PBE gives an isolated sheet of SnSeTe (remark: doubtful) a WF of 5.28 eV. PBEsol predicts that MnTe in P6_3/mmc has a lattice parameter a of 3.988 Å, a density of 7.053 g/cm^3, an average nearest-neighbour interatomic distance of 2.781 Å and a minimum first-shell distance around Mn of 2.781 Å. When it is measured, a = 4.137, c = 6.717 Å (diffraction) and the density is 6 g/cm³ (hexagonal, 298 K). PBEsol gives Al3InSc2N6 in Cm ((001) biaxial strain, ε = -3%) a mh* (harmonic average over directions) of 0.737 m_0, a ΔE vs. the undeformed cell of 26.78 meV/atom and an average in-plane stress (tensile positive) of -13.98 GPa. LDA predicts that In2O2ClBr in Pmm2 (remark: doubtful) has a mh* (harmonic average over directions) of 0.902 m_0. LDA predicts that CsI in Fm-3m has a mh* (harmonic average over directions) of 0.952 m_0. HSE06 predicts that an isolated sheet of GeSc2Te4 (uniaxial strain of +1.6% parallel to the shortest primitive vector) has an ionisation energy of 5.55 eV. LAK gives AgCo in P6_3/mmc a mean density of states in a window of roughly ±0.2 eV centred on EF of 0.429 states/eV per atom, a ⟨vF⟩ of 6.120 10⁵ m/s, a spin polarisation near the Fermi level of -43.34 % and a largest local magnetic moment (spin contribution) of 2.024 μB. optB88-vdW gives TaAlSe4 in P-6m2 (P = 1 GPa) a mean density of states in a window of roughly ±0.4 eV centred on EF of 0.738 states/eV per atom. PBE gives RuNbO4 in Cmmm (+1.6% biaxial strain in the (100) plane) a total magnetic moment per atom of 0.17 μ_B/atom. LDA gives PbTaSe2 in P-6m2 a mean density of states in a window of roughly ±0.2 eV centred on EF of 0.420 states/eV per atom and a ⟨vF⟩ of 5.042 10⁵ m/s. Tersoff (force field) predicts that SiGe in P-3m1 ((0001) biaxial strain, ε = +1.2%) has a cell volume per atom of 21.7 Å^3/atom. GLLB-SC predicts that MoWS3Se in P3m1 ((0001) biaxial strain, ε = -1.5%) has a calculated direct gap Eg,dir of 1.642 eV. PBE gives ZnCdO2 in P3m1 ((0001) biaxial strain, ε = +2.4%) a cell volume per atom of 15.0 Å^3/atom. CHGNet 0.3.0 (machine-learned potential) gives HfBaO2S in P4/mmm a Voigt–Reuss–Hill shear modulus of 46.53 GPa, a Young's modulus E in the Hill approximation of 121.6 GPa, a C11 of 225.6 GPa, a C12 of 135.9 GPa, a C13 of 38.79 GPa and a C33 of 136.6 GPa. PBEsol gives Cd4GeSiO8 in P3m1 a mh* (harmonic average over directions) of 1.385 m_0, a Voigt–Reuss–Hill shear modulus of 27.65 GPa, a Young's modulus E in the Hill approximation of 76.41 GPa, a C11 of 119.0 GPa and a C12 of 90.02 GPa. PBEsol gives GaCu3 in Pmmm a mean density of states in a window of roughly ±0.2 eV centred on EF of 0.300 states/eV per atom and a ⟨vF⟩ of 9.930 10⁵ m/s. PBE predicts that Sn5STe4 in I4/mmm has a cell volume per atom of 31.4 Å^3/atom. LDA predicts that ZnCdSn2O6 in R3 (+2.4% uniaxial strain along [0001]) has a cell volume per atom of 12.0 Å^3/atom. PET-MAD-S 1.6 (machine-learned potential) gives Ga3NP2 in P3m1 a B0 of 101 GPa. HSE06@PBE predicts that TaBiCa2O6 in Pmm2 has a calculated direct gap Eg,dir of 3.176 eV. LDA gives MgCd2Zn3Se6 in P31m (-1.2% uniaxial strain along [1-100]) an electron effective mass m* of 0.09 m_0. PET-OMat-S (machine-learned potential) predicts that AgNaClBr in R3m has a B0 of 27 GPa. PBEsol gives AlGaAsSb in R3m (under +1.5% shear between [1-100] and [11-20]) a frequency of the lowest Γ-point optical mode (negative values denote imaginary frequencies) of 51.91 1/cm. PBE predicts that Mg3Sb2 in Pn-3m has a density of 3.538 g/cm^3, an average nearest-neighbour interatomic distance of 2.889 Å, a lattice parameter a of 6.672 Å and an average distance from the Sb site to its 6 nearest neighbors of 2.889 Å. In the lab, Mg3Sb2 (P-3m1) shows a density of 4.088 g/cm³ (298 K).